Ba₂O₆SnTi (space group Pmm2, #25) (biaxial ε∥ = +1%, (001) plane) was studied in GGA-PBE (remark: without LO-TO splitting), where its highest-frequency Γ mode without LO–TO splitting equals 627 cm^-1.
Within r2SCAN+D3(BJ), GaInSe₂ (space group P6̄m2, #187) (biaxial ε∥ = -1.6%, (0001) plane) is found to have an electron band mass of 0.14 m_0.
Within r²SCAN, Cr₃KNbO₉ (space group Pmn2₁, #31) is found to have a magnetization M of 0.4 μB per atom.
HfWCN (space group Pmn21) was studied in PET-MAD-S 1.6 (machine-learned potential), where its mean atomic volume equals 11 Å³ per atom.
Within GGA-PBEsol, HfO₈Ti₂Zr (space group Pm, #6) (uniaxially strained by -0.75% along [010]) is found to have an E_strained − E_unstrained of 0.273 meV atom⁻¹ and a longitudinal stress in uniaxial tension (+) or compression (−) of -0.584 GPa.
As measured, PrO2 (Fm-3m) at ambient pressure has an ordered moment of 0.6 μB (for Pr, low temperature, approximate value). Within PBEsol+U, fluorite PrO2 (space group Fm-3m) (at 12 GPa) is found to have a DOS near EF (about ±0.2 eV) of 1.126 states/eV per atom, a mean Fermi speed of 1.326 10⁵ m/s, a spin polarisation of the electronic states near the Fermi level of 100 % and a maximum local spin moment of 1.421 μB.
cubic perovskite F₃KNi (biaxial ε∥ = +0.75%, (001) plane) was studied in r²SCAN (remark: not the ground state), where its lowest ω_opt(Γ) (< 0 if imaginary) equals 129.4 cm^-1.
S₄SnV (space group Cmmm, #65) was studied in PET-OMat-S (machine-learned potential), where its bulk elastic modulus equals 77 GPa.
beta-pyrochlore CsO₆Os₂ (under 6 GPa) was studied in GGA-PBEsol, where its DOS near EF (about ±0.4 eV) equals 0.566 states/eV per atom.
In the lab, unstrained TiS2 (P-3m1) shows a volume of 18.96 Å³/atom (diffraction). Within PBE+D3(BJ), TiS2 (space group P-3m1) (-1.2% biaxial strain in the (0001) plane) is found to have a mean atomic volume of 18 Å³ per atom.
Measurements on LuS (Fm-3m) find a formation enthalpy of -416.6 kJ/mol (powder, 298 K, Knudsen effusion mass spectrometry with Gibbs-Duhem integration). LuS (space group P63/mmc) was studied in GGA-PBEsol, where its ΔHf equals -1.9 eV per atom.
BaMgO₆ReSr (space group F4̄3m, #216) (uniaxially strained by +1.5% along [001]) was studied in PW91, where its magnetization M equals 0.1 μB per atom.
AlB₂N₄Y (space group P3m1, #156) was studied in r2SCAN+rVV10, where its DOS near EF (about ±0.4 eV) equals 0.319 states/eV per atom.
In experiments on In2S3 (I41/amd), the band gap is 2.1 eV. In₂S₃ (space group R3̄m, #166) was studied in HSE06@PBE, where its theoretical VBM–CBM gap equals 1.2 eV.
Within GGA-PBEsol, Co₂SnTa (space group Fm3̄m, #225) is found to have a magnetization M of 0.4 μB per atom.
Within GGA-PBEsol, MgCdZn2O4 (space group P3m1) (-3% uniaxial strain along [1-100]) is found to have a mean strain normal to the load axis of 1.067 %.
brookite TiO2 (space group Pbca) (-1% uniaxial strain along [010]) was studied in SevenNet-l3i5 (machine-learned potential), where its E_strained − E_unstrained equals 0.560 meV atom⁻¹ and its longitudinal stress in uniaxial tension (+) or compression (−) equals -1.638 GPa.
Within LDA, a sheet of ZrTiSn2S8 (+3% biaxial strain in its plane) is found to have an E_strained − E_unstrained of 16.97 meV atom⁻¹ and a mean in-plane stress (σxx + σyy)/2 (negative in compression) of 2.287 N/m.
TiSn3O8 (space group Pmmm) (on the lattice of HfSn3O8) was studied in GGA-PBEsol, where its mean nearest-neighbour distance equals 2.166 Å and its average of the 8 shortest interatomic distances from the Ti site equals 2.151 Å.
Within MACE-MPA-0+D3(BJ) (machine-learned potential), Ba₂O₆SnZr (space group P4/mmm, #123) is found to have a Hill shear modulus of 85.73 GPa, a Hill-averaged Young's modulus of 215.3 GPa, an elastic constant C11 of 275.5 GPa, an elastic constant C12 of 79.41 GPa, an elastic constant C13 of 82.17 GPa and an elastic constant C33 of 283.4 GPa.
Ni₄YZn (space group Cmmm, #65) was studied in GGA-PBE, where its DOS near EF (about ±0.2 eV) equals 0.663 states/eV per atom.
NbP (space group I41md) (-2.4% biaxial strain in the (100) plane) was studied in GGA-PBEsol, where its E_strained − E_unstrained equals 18.48 meV atom⁻¹ and its mean biaxial stress (tension positive) equals -8.160 GPa.
Cd₂S₃SeZn₂ (space group P3m1, #156) was studied in GGA-PBEsol, where its hole effective mass mh* harmonically averaged over directions equals 0.381 m_0.
AuCs (space group Pm3̄m, #221) (keeping the RbAu lattice) was studied in GGA-PBEsol (remark: without LO-TO splitting), where its highest-frequency Γ mode without LO–TO splitting equals 73 cm^-1.
Within GGA-PBE, a freestanding sheet of SSn₂Te (strained +4% along both in-plane axes) is found to have an IP of 4.5 eV.
Within PBE0, AlO₄V (space group P4̄2₁m, #113) is found to have a theoretical Eg^dir of 2.939 eV.
Within PET-OMAD-S (machine-learned potential), tetragonal O₄SrW (under 8 GPa) is found to have a lowest ω_opt(Γ) (< 0 if imaginary) of 54.60 cm^-1.
Within revTPSS, LiSScTe (space group Pmm2, #25) (biaxial ε∥ = -3%, (001) plane) is found to have a mean atomic volume of 22 Å³ per atom.
Within GGA-PBEsol, AlGaN₂ (space group P3m1, #156) (biaxial ε∥ = +1%, (0001) plane) is found to have a lattice parameter a of 3.179 Å, a lattice constant c of 10.13 Å, a ρ of 4.670 g/cc, a mean nearest-neighbour distance of 1.919 Å, a minimum first-shell distance around Ga of 1.941 Å and a distance from Ga to its farthest first-shell neighbor of 1.967 Å.
Within PBE+D3(BJ), In2GaP2As (space group Imm2) is found to have a lowest ω_opt(Γ) (< 0 if imaginary) of 64.12 cm^-1.
Within GGA-PBE, Nb₂O₁₀TaV (space group Pm, #6) (under 6 GPa) is found to have a hole effective mass mh* harmonically averaged over directions of 2.322 m_0.
Cu₅NiSn₂ (space group Pmm2, #25) (uniaxially strained by -1.6% along [010]) was studied in LDA, where its DOS near EF (about ±0.2 eV) equals 0.340 states/eV per atom.